We ran LAK on Al4IrRh3 (P4/mmm) (at 10 GPa) and found that its volume is 13.0 Å³ per atom. We ran PBEsol on SnLi2Ni5 (I4/mmm) and found that its volume is 11.5 Å³ per atom. When VTaRu2O8 (Imm2) (biaxially strained by -1.2% in the (010) plane) is calculated with PBEsol, the volume is 10.2 Å³ per atom. When BaCuSO (Pmmm) (+0.75% uniaxial strain along [001]) is calculated with MACE-MPA-0 (machine-learned potential), the volume is 20.7 Å³ per atom. We ran WC on Co3Mn2Pd2Ni (P-4m2) and found that its volume is 12.1 Å³ per atom. When ordered Ti0.25Zr0.75S1.5Se0.5 (R-3m) is calculated with r2SCAN, the volume is 23.5 Å³ per atom. When VW2S4Se2 (P3m1) (ferromagnetic (0001) planes stacked antiferromagnetically) is calculated with rev-vdW-DF2, the volume is 19.1 Å³ per atom. When ZnTi2O (Cmcm) is calculated with PBEsol, the volume is 12.3 Å³ per atom. We ran PBEsol on Mo4WNb2 (Fmm2) and found that its volume is 15.9 Å³ per atom. We ran r2SCAN+D4 on C9H6AuClN3PS3 (P-1) (at 2 GPa) and found that its volume is 12.4 Å³ per atom. Experimentally, C9H6AuClN3PS3 (P-1) at ambient pressure has a volume of 14.03 Å³/atom (100 K, diffraction). We ran r2SCAN on PdNi3Au3In3 (P3m1) (-1.6% biaxial strain in the (0001) plane) and found that its volume is 16.9 Å³ per atom. We ran PBEsol on RbTiBr3 (P63/mmc) and found that its volume is 28.7 Å³ per atom. We ran PET-OMat-S+D3(BJ) (machine-learned potential) on Sc2In2SeS5 (Cm) and found that its volume is 23.4 Å³ per atom. When Al2Ga4AsSb5 (C2) (biaxially strained by -1% in the (001) plane) is calculated with PBEsol, the volume is 27.3 Å³ per atom. We ran PBEsol on Ti8Al4CN3 (P-3m1) and found that its volume is 13.0 Å³ per atom. When NiUC2 (P4/nmm) is calculated with MACE-MPA-0 (machine-learned potential), the volume is 11.0 Å³ per atom. We ran SevenNet-0 (machine-learned potential) on Sc2Ba2O5 (P4/mmm) and found that its volume is 16.2 Å³ per atom. We ran PBEsol on Hg6MgTe7 (R3m) and found that its volume is 34.4 Å³ per atom. We ran r2SCAN on Mn3GeSn2 (P6/mmm) (spin polarisation off) and found that its volume is 16.4 Å³ per atom. When Bi2SrO6 (P-31m) (at 7.5 GPa) is calculated with MACE-MPA-0 (machine-learned potential), the volume is 15.2 Å³ per atom. As measured, Bi2SrO6 (P-31m) at ambient pressure has a volume of 15.77 Å³/atom (diffraction). We ran HSEsol on Ba2YAgO4 (P4/mmm) and found that its volume is 19.5 Å³ per atom. When ordered Zr0.75Ti0.25Se (Fdd2) is calculated with PBEsol, the volume is 18.6 Å³ per atom. We ran SevenNet-0 (machine-learned potential) on Co4BaO7 (P6_3/m) (remark: not the ground state) and found that its volume is 12.6 Å³ per atom. We ran vdW-DF2 on BaMg3O4 (Cmmm) and found that its volume is 13.5 Å³ per atom. We ran CHGNet 0.3.0 (machine-learned potential) on Fe5ZrSc4 (P4/mmm) and found that its volume is 15.4 Å³ per atom. When Cs2NiBrCl5 (I4mm) (-1.2% biaxial strain in the (001) plane) is calculated with PBEsol, the volume is 28.6 Å³ per atom. We ran SCAN+rVV10 on In3Pu (Pm-3m) (remark: not the ground state) and found that its volume is 24.2 Å³ per atom. When C16H6Cl2N4 (P2_1/c) (at 3 GPa) is calculated with r2SCAN+D3(BJ), the volume is 9.7 Å³ per atom. Experiment gives C16H6Cl2N4 (P21/c) at ambient pressure a volume of 11.69 Å³/atom (296 K, diffraction). We ran OFR2 on FeMnGe (P6_3/mmc) (at 3 GPa) and found that its volume is 11.7 Å³ per atom. We ran MACE-MPA-0 (machine-learned potential) on MoNb3Hf2N6 (Amm2) (biaxially strained by -2% in the (001) plane) and found that its volume is 10.8 Å³ per atom. We ran r2SCAN on AlHf4C2Se (P-6m2) (biaxially strained by -0.75% in the (0001) plane) and found that its volume is 16.0 Å³ per atom. We ran PBEsol on MoNbF6 (P4/mmm) (remark: doubtful: the cell isn't fully relaxed) and found that its volume is 16.5 Å³ per atom.